Formula  Symmetry  expt.  Method  Volume [Å³/atom]
Ag₂BeSiS₄  I4̄  -  r2SCAN  19
gamma′-Fe₃PtN  -  -  r2SCAN  11
Ti2Ge  P-62m  -  r2SCAN  16
Bi₂GeTe₄  R3̄m  volume 29.61 Å³/atom (diffraction)  r2SCAN+rVV10  33
MgZr₃Fe₈  R3m  -  r2SCAN  15
Ti3TaGa2N2  P3m1  -  r2SCAN  13
CdI2-type MgI2  P-3m1  volume 34.18 Å³/atom (150 K, diffraction)  r2SCAN+rVV10  34
NaTlO₂  R3̄m  -  r2SCAN  13
Ba₃InAs₃  Pnma  volume 32.86 Å³/atom (diffraction)  r2SCAN+rVV10  33
chalcopyrite ZnSiP2  I-42d  -  r2SCAN  19
V3MoO6  R32  -  r2SCAN  10
cubic BAs  F-43m  volume 13.63 Å³/atom (diffraction)  r2SCAN+rVV10  14